Simulation summary

Compound & Space group & System & Functional & Remark & Electron band mass [m_e] & observed \\
\hline
Mg$_{2}$Sn$_{2}$GeO$_{8}$ & No. 12 & - & DFT-PBE & - & 0.29 & - \\
LuSBr & Pmmn & - & rev-vdW-DF2 & - & 0.60 & - \\
Sb2AsPO10 & C2 & -0.75% uniaxial strain along [001] & revPBE+D3(BJ) & - & 0.56 & - \\
Si3Ge3N8 & Pm & -2.4% biaxial strain in the (001) plane & DFT-PBE & - & 0.39 & - \\
YGa2BN4 & Cm, #8 & - & DFT-PBEsol & - & 0.22 & - \\
SiO2 & P6222 & at 2.5 GPa & DFT (LDA) & - & 0.63 & SiO2 (amorphous): electron mass = 0.5 m_e (film, tunnelling effective mass, thermally grown thin oxide, Fowler-Nordheim tunnelling) \\
GaScO$_{3}$ & No. 8 & strained +5.4% in shear between [001] and [010] & rev-vdW-DF2 & - & 0.41 & - \\
Y$_{2}$In$_{3}$AlN$_{6}$ & No. 8 & - & DFT-PBEsol & - & 0.10 & - \\
CaO2 & I4/mmm & - & DFT-PBEsol & - & 1.37 & - \\
rutile SnO$_{2}$ & No. 136 & - & DFT-PBEsol & - & 0.18 & electron mass = 0.24 m_e (rutile) \\
LaYAl$_{2}$O$_{6}$ & No. 123 & under 2.5 GPa & DFT-PBE & - & 0.52 & - \\
CrF2 & P21/c & +2.25% uniaxial strain along [100] & DFT-PBEsol & - & 2.56 & - \\
Mg$_{2}$Cd$_{2}$CaZnS$_{6}$ & No. 8 & - & DFT (LDA) & - & 0.20 & - \\
clinopyroxene MgGeO$_{3}$ & - & +4.5% [001] uniaxial strain & revPBE & - & 0.35 & - \\
Li2BiSbO6 & R3 & - & PW91 & - & 0.46 & - \\
GaB$_{4}$P$_{5}$ & No. 8 & strained +3.6% in shear between [001] and [010] & DFT-PBE & - & 0.33 & - \\
ZnCdSe2 & P3m1 & +1.2% biaxial strain in the (0001) plane & DFT-PBE & - & 0.07 & - \\
GePS$_{3}$ & No. 7 & - & DFT (r2SCAN) & - & 0.68 & - \\
aktashite (Cu$_{6}$Hg$_{3}$As$_{4}$S$_{12}$) & - & -1% [0001] uniaxial strain & DFT-PBEsol & - & 0.09 & - \\
Mo$_{4}$Se$_{5}$S$_{3}$ & No. 8 & -1% [010] uniaxial strain & LAK & doubtful & 0.64 & - \\
tetragonal SrTiO3 & I4/mcm & -1% biaxial strain in the (001) plane & AM05+U & - & 0.69 & unstrained SrTiO3 (I4/mcm): electron mass = 1.5 m_e (single crystal, quantum oscillations) \\
BaCaTi2O6 & Amm2 & -0.5% biaxial strain in the (001) plane & DFT-PBE & - & 0.78 & - \\
cubic BaZrO$_{3}$ & - & - & PBEsol+SOC & - & 0.50 & - \\
LuAl$_{2}$GaO$_{6}$ & No. 146 & - & DFT-PBEsol & - & 0.36 & - \\